Computed values

According to GLLB-SC, Sn2ZrS5Se (space group P3m1) has a hole mass (harmonic mean over directions) of 0.623 m_e.

According to GGA-PBE, hexagonal SiO2 (space group P6_222) (under biaxial strain of +3% in the (10-10) plane) has a mean in-plane stress, positive in tension of 6.163 GPa.

At the HSE06 hybrid DFT level, monoclinic Al2In4B2Sb3As5 (space group C2) shows a calculated smallest direct gap of 0.564 eV.

According to DFT-LDA, rhombohedral InAl2ScO6 (space group R3) has a calculated smallest direct gap of 3.524 eV.

At the optB88-vdW level, corundum-type Lu2S3 shows a volume of 23.6 Å³/atom.

According to revPBE, LiPbBi (space group F-43m) has a volume of 34.8 Å³/atom.

In the lab, NiSi (Pnma) shows a highest zone-centre phonon of 398 cm⁻¹ (film, Raman scattering at room temperature). At the r2SCAN meta-GGA level, orthorhombic NiSi (space group Pmmn) (remark: without LO-TO splitting) shows a top optical phonon of 420 cm-1.

At the GGA-PBE level, tetragonal TaTiGaO6 (space group P4_2nm) (at 5 GPa) shows a hole mass (harmonic mean over directions) of 1.834 m_e.

At the GGA-PBEsol level, orthorhombic Hg2Ag3Zr3 (space group Pmm2) shows a lattice constant a of 4.956 Å, a lattice constant b of 5.871 Å, a lattice constant c of 5.351 Å, a density of 10.65 g/cm³ and a mean distance to the nearest neighbour of 2.901 Å.

Experiment gives HfO2 (monoclinic, P21/c) a band gap of 5.7 eV. At the mBJ level, cubic HfO2 shows a calculated band gap of 5.70 eV.

At the r2SCAN meta-GGA level, trigonal MgGeN2 (space group P3m1) shows a mean electron mass of 0.14 m_e.

As measured, TiBaO3 (tetragonal, P4mm) has a smallest direct gap of 3.13 eV (single crystal, 298 K, from k^2 extrapolation, optical absorption edge). At the GW (G0W0@LDA) level, orthorhombic TiBaO3 (space group Amm2) shows a calculated smallest direct gap of 4.399 eV.